First-principles data

Sc₃In₃TiSe₈ [R3̄m]; MACE-MPA-0 (machine-learned potential); volume: 26.6 Å3/atom
HfTiS₂Se₂ [P3̄m1]; rev-vdW-DF2; volume: 21.6 Å3/atom
Hg4SrAs2 [R-3m], -0.8% uniaxial strain along [11-20]; r2SCAN; volume: 25.5 Å3/atom
NaLiBeGeSe₄ [I4̄]; HSE06; volume: 23.1 Å3/atom
Co5AlCu [I4mm], +0.8% biaxial strain in the (001) plane; MACE-MPA-0 (machine-learned potential); volume: 11.4 Å3/atom
BeCN₂ [I4̄2d]; HSE06; volume: 9.5 Å3/atom
Ta₃W₃Ti₂ [Immm]; PET-OMAD-S (machine-learned potential); volume: 16.5 Å3/atom
LiY2RuO6 [C2/m]; r2SCAN; volume: 11.4 Å3/atom
GeH₃BCl₅NSi [P2₁/m], pressurized to 1 GPa; rVV10; volume: 18.2 Å3/atom
InRhF₆ [R3̄]; r2SCAN; volume: 13.0 Å3/atom
Ag₂Nb₂SeS₅ [Cm]; r2SCAN; volume: 19.0 Å3/atom
Au₂GaAl₂ [Cmc2₁]; HSEsol; volume: 17.3 Å3/atom
Pb₂AlTaO₆ [Fm3̄m]; PBEsol; volume: 12.0 Å3/atom
In2Al5P5N2 [R3m]; r2SCAN; volume: 18.8 Å3/atom
CeSn [Pm3̄m]; HSE06; volume: 30.1 Å3/atom
Ga2Al2B3As7 [R3m], at 10 GPa; MACE-MPA-0 (machine-learned potential); volume: 17.3 Å3/atom
ordered PbS₀.₅Te₀.₅ [Pmc2₁]; PBEsol; volume: 31.6 Å3/atom
LiSe8 [Cm]; MACE-MPA-0 (machine-learned potential) (remark: doubtful: it relaxed to a cell whose proportions differ from the given one's by over 8%); volume: 28.6 Å3/atom
Cs₂NbI₆ [Fm3̄m], (110) biaxial strain, ε = +1.2%; r2SCAN; volume: 44.7 Å3/atom
SrMg₂Sb₂O₈ [R3̄], (0001) biaxial strain, ε = +0.75%; HSE06; volume: 13.7 Å3/atom
La2CoO4 [Cmce], no spin; PBEsol; volume: 12.7 Å3/atom; vs measured: La2CoO4 (Cmce): volume = 13.50 Å³/atom (diffraction)
BaCaY₄O₈ [F4̄3m]; MACE-MPA-0 (machine-learned potential); volume: 17.2 Å3/atom
Na₂BePbP₂ [P3m1], (0001) biaxial strain, ε = -2%; r2SCAN; volume: 21.1 Å3/atom
YWAs₃ [P2₁/m], (001) biaxial strain, ε = -0.5%; PBEsol; volume: 29.2 Å3/atom